Computed values

At the HSE06 level, BaPdGe3 in I4mm shows a density of states within about 0.2 eV of the Fermi level of 0.324 states/eV per atom.
At the vdW-DF3-opt2 level, Ni3InC in Pm-3m shows a volume of 11.4 Å³/atom.
At the Stillinger-Weber (force field) level, Cd6SSe5 in P3m1 shows a volume of 27.2 Å³/atom.
At the r²SCAN level, TiRh2Pd in P4/mmm shows a resistivity times mean free path, ρλ (in the basal plane) of 7.958 10⁻¹⁶ Ω m² and a resistivity times mean free path, ρλ (along c) of 9.217 10⁻¹⁶ Ω m².
At the rev-vdW-DF2 level, ScAlPAs in Cc shows a mean electron effective mass of 1.71 m_e.
At the PBEsol level, CsK2Ag2H5 in C2/m shows a lowest optical phonon at the zone centre (negative if imaginary) of -1035 cm⁻¹.
At the SG4 level, Al6N3PAs2 in P31m shows a density of states within about 0.4 eV of the Fermi level of 0.102 states/eV per atom.
At the Stillinger-Weber (force field) level, ordered HgS0.25Se0.5Te0.25 in R3m shows a bulk modulus of 51 GPa.
According to SevenNet-0 (machine-learned potential), Ag3SO4F in P-43m has a lowest optical phonon at the zone centre (negative if imaginary) of 30.14 cm⁻¹.
At the LDA level, CoFCl in P21/m (remark: doubtful: it includes the strain energy of another functional's geometry) shows a formation energy of -1.14 eV/atom.
According to r²SCAN, SrMg4Sc in F-43m (+2.4% axial strain along [110] at fixed cross-section) has a lowest optical phonon at the zone centre (negative if imaginary) of 109.2 cm⁻¹.
According to r²SCAN+D3(BJ), Cu2Ge in Fm-3m has a density of states within about 0.2 eV of the Fermi level of 0.361 states/eV per atom and a mean Fermi velocity of 10.92 10⁵ m/s.
According to PBEsol, NbPd in Pmma has a density of states within about 0.2 eV of the Fermi level of 0.974 states/eV per atom, a mean Fermi velocity of 3.651 10⁵ m/s, a shear modulus (Hill average) of 67.52 GPa, a Young's modulus (Hill average) of 183.2 GPa, a Poisson's ratio (Hill average) of 0.356 and a longitudinal speed of sound in a polycrystal of 5.375 km/s.
According to r²SCAN, LuBiV2O8 in I-4m2 has a longitudinal speed of sound in a polycrystal of 5.679 km/s, a transverse speed of sound in a polycrystal of 2.775 km/s and an elastic Debye temperature of 388.9 K.
According to PBEsol, ordered In0.4Sc0.4Al0.2N in R3m has a mean electron effective mass of 0.40 m_e.
At the PBEsol level, Nb4Ti2Mo3 in P-3m1 shows a calculated band gap of 0.00 eV.
According to PET-OMat-S (machine-learned potential), Mo2AlC in R-3m has a formation energy of -0.13 eV/atom.
According to mBEEF, LaRuAsO in P4/nmm has a formation energy of -2.14 eV/atom.
According to PBEsol, LaCu2Ag3 in P6/mmm (on the lattice of LaPt2Ag3) has a calculated band gap of 0.00 eV.
According to OFR2, Mg2AuAg in Fm-3m (started as Fm-3m) has a volume of 17.2 Å³/atom.
At the PBEsol level, ZrTaRu in I4mm shows a lowest optical phonon at the zone centre (negative if imaginary) of 148.8 cm⁻¹, a resistivity from phonons at 300 K (in the basal plane) of 7.040 μΩ cm, a resistivity from phonons at 300 K (along c) of 15.13 μΩ cm, an electron-phonon coupling constant λ of 0.180 and an electrons' mean free path at 300 K of 17.75 nm.
According to B1WC, KSbS2 in C2/c (-1.5% uniaxial strain parallel to [010]) has a calculated band gap of 2.39 eV. When unstrained KSbS2 (C2/c) is measured, the band gap is 1.67 eV (polycrystal, 300 K, database entry flagged as not calculated).
According to PET-OMat-S+D3(BJ) (machine-learned potential), carbon ditelluride in Pa-3 (at p = 6 GPa) has a volume of 24.3 Å³/atom.
According to LAK, TiNiAl2 in P4/mmm has a formation energy of -0.55 eV/atom.